{"formula": "orthorhombic SnSi₃ (0 1 0) surface", "sg": "Fmm2", "case": "19.2 Å film with H-terminated surfaces", "xc": "GGA-PBE", "conduction band minimum below the vacuum level [eV]": 3.85}
{"formula": "trigonal lithium niobate", "xc": "GGA-PBE", "calculated minimum direct band gap [eV]": 3.481, "experiment": "smallest direct gap 4.0 eV (single crystal, 298 K, direct transition)"}
{"formula": "hexagonal FeBC", "sg": "P6₃mc", "xc": "GGA-PBEsol", "magnetic moment [μB per atom]": 0.86}
{"formula": "Y2HfO5", "sg": "Cmcm", "case": "(001) surface, 16.3 Å film", "xc": "HSE06@PBE", "conduction band minimum below the vacuum level [eV]": 1.06}
{"formula": "Mo2Pt3Au3", "sg": "P4mm", "case": "Zn substituting for Au (next to 4 Au, 4 Mo and 4 Pt), 16.7% Zn", "xc": "r²SCAN", "density of states N(E) averaged over approximately E_F ± 0.4 eV [states/eV per atom]": 1.373}
{"formula": "trigonal Cd₂SSe (11-20) surface", "sg": "P3m1", "case": "4.3 Å slab", "xc": "LDA", "ionization potential (IP) [eV]": 6.30}
{"formula": "orthorhombic ReW₂O₉", "sg": "Cmmm", "case": "P_O (site 1 of 4), 1 out of 18", "xc": "GGA-PBEsol", "length of lattice vector a [Å]": 7.390, "b lattice parameter [Å]": 13.62, "c-axis length [Å]": 3.770, "average nearest-neighbor distance at the 2-coordinate dopant site [Å]": 2.458, "volume change per atom [%]": 5.246}
{"formula": "trigonal Cd₂ZnSe₂Te (11-20) surface", "sg": "P3m1", "case": "8.8 Å slab", "xc": "GGA-PBE", "conduction band minimum below the vacuum level [eV]": 4.16}
{"formula": "hexagonal lithium disulfide", "sg": "P6₃/mmc", "xc": "LDA", "calculated energy gap [eV]": 0.85}
{"formula": "FeB-type MnB", "sg": "Pnma", "case": "(001) surface, 6.2 Å film", "xc": "r²SCAN", "remark": "doubtful", "work function φ [eV]": 4.50}
{"formula": "In2PAs", "case": "(11-20) film, about 10 Å thick ({110} on the underlying cubic axes), with Sb for the outermost In", "xc": "GGA-PBE", "density of states N(E) averaged over approximately E_F ± 0.2 eV [states/eV per atom]": 0.666}
{"formula": "GaAl₅Se₃S₃", "case": "isolated sheet", "xc": "GGA-PBEsol", "average nearest-neighbour interatomic distance [Å]": 2.353, "distance between the outermost atomic planes [Å]": 3.104, "length of lattice vector a [Å]": 9.884, "b lattice parameter [Å]": 10.97, "mean Ga–neighbor distance (4 nearest neighbors) [Å]": 2.458, "mean Al–neighbor distance (4 nearest neighbors) [Å]": 2.433}
{"formula": "cubic AlNi₂Ti", "sg": "Fm-3m", "case": "neutral V_Ti, 32-atom simulation cell, with respect to the elemental phases", "xc": "r²SCAN", "formation enthalpy [eV]": 2.89}
{"formula": "In2Ge2O7", "sg": "Fd-3m", "case": "Pb substituting for In, 1 in 8", "xc": "GGA-PBE", "substitution energy E_sub [eV]": 2.04}
{"formula": "VNbCN", "sg": "R3m", "case": "B substituting for C, 1 in 7", "xc": "GGA-PBE", "density of states N(E) averaged over approximately E_F ± 0.4 eV [states/eV per atom]": 0.473}
{"formula": "Zn2InAl3O8", "sg": "Cm", "case": "neutral Zn interstitial, 28-atom cell", "xc": "GGA-PBE", "calculated largest energy gap near the Fermi level [eV]": 1.233, "calculated E_gap (HOMO-LUMO) [eV]": 0.900}
{"formula": "cubic La₄Sb₃", "sg": "I-43d", "case": "neutral V_Sb, supercell of 28 atoms", "xc": "GGA-PBE", "average outward breathing displacement of the defect's nearest neighbours [Å]": 0.044, "maximum change in position of a host atom [Å]": 0.093}
{"formula": "monoclinic TaBiS₄", "sg": "Cm", "case": "isolated sheet, 4L", "xc": "GGA-PBE", "remark": "doubtful", "density of states N(E) averaged over approximately E_F ± 0.2 eV [states/eV per atom]": 0.282}
{"formula": "Ga5P4As", "sg": "R3m", "case": "(11-20) surface, 7.8 Å film", "xc": "HSE", "calculated minimum direct band gap [eV]": 2.326, "experiment": "GaP0.8As0.2 (alloy, F-43m): smallest direct gap 2.44 eV (polycrystal, 1e+17 carriers per cm³, 300 K, electroreflectance)"}
{"formula": "monoclinic Ga₄In₂AsSb₅", "sg": "Pm", "case": "neutral V_Ga (site 2 of 4), 24-atom simulation cell, with respect to the elemental phases", "xc": "SevenNet-0 (machine-learned potential)", "formation enthalpy [eV]": 1.39}
{"formula": "NbIrSi", "sg": "Pnma", "xc": "r²SCAN", "mean atomic volume [Å3/atom]": 14.8, "experiment": "volume 14.76 Å³/atom (diffraction)"}
{"formula": "beta-Si3N4", "sg": "P63/m", "case": "(0001) surface, 7.3 Å film", "xc": "GGA-PBEsol", "ionization potential (IP) [eV]": 5.82}
{"formula": "monoclinic V₂Ti₃Zr₃C₄N₄", "sg": "P2/m", "xc": "LDA", "remark": "doubtful: it includes the strain energy of another functional's geometry", "E_form [eV/atom]": -1.38}
{"formula": "trigonal AlB₂N₃ (11-20) surface", "sg": "P3m1", "case": "5.5 Å slab", "xc": "GGA-PBEsol", "calculated energy gap [eV]": 2.74}
{"formula": "triclinic Mg₄SiGe₃N₈", "sg": "P1", "xc": "PBE+D3", "remark": "doubtful: it includes the strain energy of another functional's geometry", "E_form [eV/atom]": -0.79}
{"formula": "Sc3In2N5", "sg": "C2/m", "case": "Ti substituting for Sc (site 1 of 2), 11.1% Ti", "xc": "GGA-PBE", "remark": "doubtful", "net μ_spin per cell [μ_B]": 0.406, "highest spin magnetic moment among all atomic sites [μ_B]": 0.222}
{"formula": "YOI", "sg": "P4/nmm", "case": "sheet, 1 layer", "xc": "SevenNet-l3i5+D3(BJ) (machine-learned potential)", "E_form [eV/atom]": -2.88}
{"formula": "SnSi5C6", "sg": "Cm", "case": "neutral Si vacancy (site 1 of 5), 36-atom cell", "xc": "GGA-PBE", "remark": "doubtful", "calculated largest energy gap near the Fermi level [eV]": 0.655}
{"formula": "rhombohedral cesium dichloroiodide (11-20) surface", "sg": "R-3m", "case": "9.0 Å slab", "xc": "PBE+D3", "conduction band minimum below the vacuum level [eV]": 3.53}
{"formula": "hexagonal MoBaS₃ (10-10) surface", "sg": "P6₃/mmc", "case": "5.8 Å slab", "xc": "GGA-PBEsol", "surface energy [J/m²]": 0.32}
{"formula": "monoclinic SnGeS₂Se₂", "sg": "C2/m", "case": "isolated sheet, thickness 1 layer", "xc": "LDA", "conduction band minimum below the vacuum level [eV]": 5.68}
{"formula": "monoclinic SnGeSiN₄", "sg": "Pm", "case": "Al_Si (site 2 of 2), 1 out of 4", "xc": "GGA-PBEsol", "remark": "doubtful", "net μ_spin per cell [μ_B]": 0.016, "highest spin magnetic moment among all atomic sites [μ_B]": 0.002}